{"formula": "rhombohedral TiF", "sg": "R-3m", "case": "two-dimensional (2D) nanosheet, 1 layer thick", "xc": "DFT (LDA)", "theoretical energy band gap [eV]": 0.00}
{"formula": "hexagonal LaPdGa(10-10) surface", "sg": "P-62m", "case": "t_film = 6.2 Å", "xc": "hybrid DFT (HSE06)", "theoretical energy band gap [eV]": 0.00}
{"formula": "Na2TaNbO6", "sg": "R3", "xc": "DD-RSH-CAM", "theoretical energy band gap [eV]": 5.29}
{"formula": "MgZn2Te3", "sg": "Cmc21", "xc": "DFT (r2SCAN)", "theoretical energy band gap [eV]": 2.04}
{"formula": "orthorhombic Al3GaSb2As2", "sg": "Amm2", "xc": "hybrid DFT (HSE06)", "theoretical energy band gap [eV]": 1.15}
{"formula": "Zr4SnC2Sb", "sg": "P-6m2", "case": "(11-20) surface, 6.7 Å film", "xc": "hybrid DFT (HSE06)", "theoretical energy band gap [eV]": 0.00}
{"formula": "Ta8Sn", "sg": "I4/mmm", "case": "(100) surface, 9.8 Å film", "xc": "hybrid DFT (HSE06)", "theoretical energy band gap [eV]": 0.00}
{"formula": "tetragonal Ti4MoIr3(100) surface", "sg": "I4/mmm", "case": "t_film = 6.6 Å", "xc": "DFT (PBEsol)", "theoretical energy band gap [eV]": 0.00}
{"formula": "AgCoCl3", "sg": "Cmc21", "case": "sheet, 1 layer", "xc": "rVV10", "remark": "not the ground state", "theoretical energy band gap [eV]": 0.61}
{"formula": "orthorhombic Tl2HgSe2(010) surface", "sg": "Pbam", "case": "t_film = 17.1 Å", "xc": "HISS", "theoretical energy band gap [eV]": 1.37}
{"formula": "rhombohedral Pd4Ga3Sn", "sg": "R3", "xc": "SG4", "theoretical energy band gap [eV]": 0.00}
{"formula": "anatase TiO2(110) surface", "sg": "I41/amd", "case": "t_film = 5.3 Å", "xc": "DFT (r2SCAN)", "theoretical energy band gap [eV]": 3.25, "experimental value": "bulk TiO2 (anatase, I41/amd): band gap = 3.2 eV"}
{"formula": "tetragonal TiNbMnRu(110) surface", "sg": "P4mm", "case": "t_film = 10.7 Å", "xc": "r2SCAN+rVV10", "theoretical energy band gap [eV]": 0.00}
{"formula": "MgI2", "sg": "P3m1", "case": "sheet, 2 layers", "xc": "rVV10", "theoretical energy band gap [eV]": 3.37}
{"formula": "PbBrI", "sg": "P-62m", "xc": "DFT (LDA)", "theoretical energy band gap [eV]": 1.58}
{"formula": "orthorhombic SrSnO3(110) surface", "sg": "Cmcm", "case": "t_film = 9.2 Å", "xc": "HISS", "theoretical energy band gap [eV]": 4.20, "experimental value": "bulk SrSnO3 (Pnma): band gap = 3.9 eV (powder, 295 K, UV-Vis-NIR reflectance)"}